DFT results

formula & symmetry & case & functional & remark & result & experiment \\
\hline
GaAl2P2Sb & I-4m2 & +3% biaxial strain in (001), no Poisson relaxation & PET-OMat-S (machine-learned potential) & - & energy difference ΔE with respect to the unstrained lattice 18.44 meV per atom; mean in-plane stress σ_∥ (positive = tensile) 3.885 GPa & - \\
MoFe2GaN & P4/mmm & - & r2SCAN+SOC & - & average DOS within approximately ±0.2 eV of the Fermi level 0.453 states/eV per atom; highest spin magnetic moment among all atomic sites 2.331 μ_B; maximum magnitude of the site-projected orbital moment 0.045 μ_B & - \\
Cs2CaMgAs2 & P-4m2 & - & r2SCAN meta-GGA & without LO-TO splitting & top zone-centre optical mode 245 cm^-1 & - \\
K2Li2SnSe4 & C2/m & - & HSE06 hybrid DFT & - & theoretical density 3.902 g/cm³; mean nearest-neighbor separation 2.695 Å; lattice constant a 15.00 Å; cell parameter along the b axis 4.098 Å; c 7.823 Å; lattice parameter β (conventional cell) 111.2 ° & - \\
niggliite (PtSn) & - & +0.8% (11-20) biaxial strain & WC & - & average DOS within approximately ±0.2 eV of the Fermi level 0.385 states/eV per atom; average v_F 9.400 10⁵ m/s; energy difference ΔE with respect to the unstrained lattice 1.168 meV per atom; mean in-plane stress σ_∥ (positive = tensile) 1.206 GPa & - \\
InAlPSb & Pmm2 & - & DFT (PBEsol) & - & lowest optical-branch frequency at the BZ center (negative for an imaginary mode) 29.78 cm^-1 & - \\
rock-salt ZnO & Fm-3m & +1% uniaxial strain along [001] & AM05 & without LO-TO splitting & top zone-centre optical mode 271 cm^-1 & unstrained ZnO (P63mc): highest zone-centre phonon 551.7 cm⁻¹ (single crystal, 10 K, inelastic neutron scattering) \\
ZnCd5S4Te2 & P1 & - & WC & - & CBM effective mass 0.09 m_e & - \\
RhAsTe & Pca2_1 & - & r2SCAN meta-GGA & - & calculated energy band gap 0.61 eV & - \\
KYS2 & P-3m1 & lattice fixed to that of KBiS2 & HSE06 hybrid DFT & - & absorption edge at α = 10 μm⁻¹ 4.331 eV; reflectance R at λ = 589 nm 13.49 %; refractive index at 589 nm 2.161; 589 nm extinction coefficient 0.000; refractive index at 193 nm 2.511; 193 nm extinction coefficient 0.790 & - \\
Na2Ga2O2SSe & Pm & - & r2SCAN meta-GGA & - & m_h* (harmonic average over directions) 0.694 m_e & - \\
L12 NbRh3 & - & - & HSE06 hybrid DFT & - & calculated energy band gap 0.00 eV & - \\
PbHg2ZnS4 & I-42m & lattice fixed to that of CdHg2ZnS4 & PET-OMAD-S (machine-learned potential) & without LO-TO splitting & top zone-centre optical mode 335 cm^-1 & - \\
WAlO4 & C2/m & +2% biaxial strain in the (001) plane & r2SCAN meta-GGA & without LO-TO splitting & top zone-centre optical mode 874 cm^-1 & - \\
Ti4Cr & I4/m & -1.5% biaxial strain in the (001) plane & CHGNet 0.3.0 (machine-learned potential) & - & atomic volume 15.8 A^3/atom & - \\
CaCo2SiGe & I4mm & - & SevenNet-l3i5 (machine-learned potential) & without LO-TO splitting & top zone-centre optical mode 356 cm^-1 & - \\
Mg5HgS2Se2Te2 & P1 & - & DFT (PBEsol) & - & bulk modulus B_0 46 GPa & - \\
SrRh2As2 & I4/mmm & +2.4% uniaxial strain along [001] & HSE06 hybrid DFT & - & atomic volume 19.9 A^3/atom & - \\
YbCo2 & Fd-3m & +3% (001) biaxial strain & SOGGA & - & lowest optical-branch frequency at the BZ center (negative for an imaginary mode) 111.8 cm^-1 & - \\
Al2Cl2I3Br & P1 & - & HSE06+D3(BJ) & - & CBM effective mass 0.77 m_e & - \\
chalcopyrite MgGeP2 & - & - & HSE06 hybrid DFT & - & calculated energy band gap 2.13 eV & MgGeP2 (sphalerite, F-43m): band gap 2.0 eV \\
Al4N3P & P-43m & - & MS0 & - & ΔE_f -1.07 eV atom⁻¹ & - \\
α-TiBr3 & - & - & DFT-LDA & - & average DOS within approximately ±0.4 eV of the Fermi level 0.849 states/eV per atom; electron spin polarization in an energy window around E_F 85.87 %; highest spin magnetic moment among all atomic sites 0.769 μ_B & - \\
Li2HgSnTe4 & I-42m & - & r2SCAN meta-GGA & doubtful: two programs disagree under PBEsol & c 12.88 Å & - \\
BiTeF & P3m1 & uniaxial strain ε = +1.6% along [11-20] & HSE06+D3 & - & atomic volume 25.6 A^3/atom & - \\
Rb2PdF5 & P4/mmm & - & PET-MAD-S 1.6 (machine-learned potential) & - & lowest optical-branch frequency at the BZ center (negative for an imaginary mode) 59.59 cm^-1 & - \\
Sr4SeTeS2 & Cmmm & - & PET-OMat-S (machine-learned potential) & - & G_VRH 26.56 GPa; VRH-averaged elastic modulus E 65.37 GPa; frequency of the highest optical mode at Γ in the computed cell 190.8 cm^-1; energy of mixing ΔE_mix (reference states: Sr4SeTe3 and Sr4SeS3, both in space group Cmmm) 46.23 meV per atom; ν_H 0.230; longitudinal wave velocity of the polycrystalline aggregate 4.294 km s⁻¹ & - \\
HfIr2Si2 & I4/mmm & - & DFT (PBEsol) & without LO-TO splitting & top zone-centre optical mode 593 cm^-1 & - \\
TiRhCuGa & F-43m & -2.4% (111) biaxial strain & PET-OMat-S (machine-learned potential) & - & lowest optical-branch frequency at the BZ center (negative for an imaginary mode) 98.10 cm^-1 & - \\
Na3Ca3P2Sb & P-62m & - & MACE-MPA-0 (machine-learned potential) & - & ΔE_f -0.75 eV atom⁻¹ & - \\
RbRaF6 & Pm-3 & uniaxial strain ε = -2% along [001] & PET-MAD-S 1.6 (machine-learned potential) & - & lowest optical-branch frequency at the BZ center (negative for an imaginary mode) 98.29 cm^-1 & - \\
Cs4STe & R-3m & - & HSE06 hybrid DFT & - & calculated energy band gap 2.58 eV & - \\